Simulation summary

## Ga₂CS (space group R3m)
vdW-DF2 results
bulk modulus: 60 GPa

## SnGe (space group P-3m1)
r2SCAN results
bulk modulus: 51 GPa

## Co (space group Fm-3m)
PBE results
bulk modulus: 204 GPa
experiment: bulk modulus 182 GPa (300 K)

## CdS (space group P6₃mc), lattice parameters set to CdSe values
revPBE+D3(BJ) results
bulk modulus: 31 GPa
experiment: unstrained CdS (hexagonal, P63mc): bulk modulus 61.4 GPa (single crystal, 293 K, Reuss value from single-crystal elastic constants)

## RuNiBi2 (space group P-3m1)
vdW-DF-C09 results
bulk modulus: 114 GPa

## Cu2O (space group Pn-3m)
MACE-MPA-0 (machine-learned potential) results
bulk modulus: 115 GPa
experiment: bulk modulus 105.7 GPa (Cu2O type, 293 K, adiabatic, Hill average from single-crystal elastic constants, ultrasonic pulse)

## InAgTe₂ (space group P4/mmm)
PBEsol results
bulk modulus: 61 GPa
experiment: InAgTe2 (chalcopyrite, I-42d): bulk modulus 29.6 GPa

## NiCo₃Fe₄ (space group Im-3m)
EAM (force field) results
bulk modulus: 173 GPa

## SnSi₃C₂Ge₂ (space group Cmm2)
PET-OMAD-S (machine-learned potential) results
bulk modulus: 102 GPa

## AlRu₂Mo (space group Fm-3m)
PET-OMat-S (machine-learned potential) results
bulk modulus: 237 GPa

## NbYO₄ (space group Cmmm)
MACE-MPA-0 (machine-learned potential) results
bulk modulus: 161 GPa

## SnPd₂Li (space group Fm-3m)
PBEsol results
bulk modulus: 125 GPa

## Ti₃W₄Ta (space group Cmmm)
EAM (force field) results
bulk modulus: 189 GPa

## CdKCsSe₂ (space group P-4m2)
PBEsol results
bulk modulus: 26 GPa

## Co₂MgO₄ (space group Pmmn)
MACE-MPA-0 (machine-learned potential) results
bulk modulus: 154 GPa

## GaIn₂As₃ (space group I-4m2)
LDA results
bulk modulus: 64 GPa

## MnCdSeTe (space group P3m1)
MACE-MPA-0 (machine-learned potential) results
bulk modulus: 37 GPa

## NbN (space group P6₃mc)
SevenNet-0 (machine-learned potential) results
bulk modulus: 203 GPa
experiment: NbN (hexagonal epsilon-NbN, P63/mmc): bulk modulus 373.3 GPa (ceramic, 300 K, ultrasonic interferometry)

## Ge₇Sn₅ (space group R3)
PET-OMat-S (machine-learned potential) results
bulk modulus: 47 GPa

## gamma-CuBr (space group F-43m)
MACE-MPA-0 (machine-learned potential) results
bulk modulus: 39 GPa
experiment: bulk modulus 38.7 GPa

## InScSiGeO₇ (space group C2), C2 ordering, 100% unlike pairs
SevenNet-l3i5 (machine-learned potential) results
bulk modulus: 139 GPa

## AlIn₂N₃ (space group Immm)
LDA results
bulk modulus: 208 GPa

## Zn₂CdTe₃ (space group P3m1)
PBEsol results
bulk modulus: 47 GPa

## AlMn₂LuAs (space group I4mm)
SevenNet-0 (machine-learned potential) results
bulk modulus: 92 GPa

## HfCuN₂ (space group P3m1)
PBE results
bulk modulus: 183 GPa

## SnMg₂SiO₆ (space group R3)
rigid-ion Morse (force field) results
bulk modulus: 163 GPa

## HgCdSeTe (space group P3m1)
PET-OMat-S (machine-learned potential) results
bulk modulus: 37 GPa

## Li₂YB₂C (space group I4/mmm)
PET-OMat-S (machine-learned potential) results
bulk modulus: 80 GPa

## Sn₅SeTe₄ (space group I4/mmm)
PBEsol results
bulk modulus: 48 GPa

## MgGeN₂ (space group P3m1)
MACE-MPA-0+D3(BJ) (machine-learned potential) results
bulk modulus: 136 GPa

## Pb₂SrBaO₆ (space group Fm-3m)
MACE-MPA-0 (machine-learned potential) results
bulk modulus: 104 GPa

## Hf₂P₂S (space group P-3m1)
PBEsol results
bulk modulus: 72 GPa